Task: estimate the r²SCAN result for the zirconium tantalum nitride ZrTa3N6 in No. 11.
Answer: formation energy per atom -1.38 eV atom⁻¹

Q: What does r²SCAN give for the manganese gold selenide MnAuSe4 in No. 10?
A: The formation energy per atom is -0.35 eV atom⁻¹.

Q: What does r²SCAN give for NbSeTe in No. 156?
A: The second-largest principal plasma energy ħω_p as a fraction of the largest is 1, the solar absorptance αs (flat surface) is 63 %, the daylight transmittance at a film thickness of 10 nm is 43 %, the −ε1/ε2 at 633 nm is 0.00, the reflectance at 633 nm is 36 % and the reflectance contrast between polarisations at 633 nm is 4 points.

Task: estimate the r²SCAN result for the tin tungsten oxide Sn5W8O22 in No. 176.
Answer: atomic volume 13.8 A^3/atom

Task: estimate the Meep, on r2SCAN+rVV10 with the gap of HSE06 result for K2HgSnTe4 in I-42m.
Answer: WGP ER (λ = 365 nm) 18.8 dB and transmission of the wire grid at 365 nm 69 %

In experiments on CsCu5S3 (Pmma), the band gap is 1.41 eV (UV-vis diffuse reflectance).
Task: estimate the r²SCAN result for the cesium copper sulfide CsCu5S3 in No. 51.
Answer: theoretical Eg 0.57 eV

Task: estimate the r2SCAN, for the best-conducting or the mean polarisation result for the zirconium niobium carbide Zr3NbC4 in No. 65 (remark: above a zero of ε1 at 1.25 eV that is too damped to count).
Answer: ħω_p of the lowest plasmon (most conductive polarisation or polarisation average) 16.53 eV

Task: estimate the r²SCAN result for the barium gallium oxide Ba3GaO5 in No. 140.
Answer: density ρ 6.02 g/cm^3, energy above the lowest-energy combination of other phases 56 meV per atom, cohesion energy 5.07 eV atom⁻¹ and density of states at the Fermi level 0.58 per eV per atom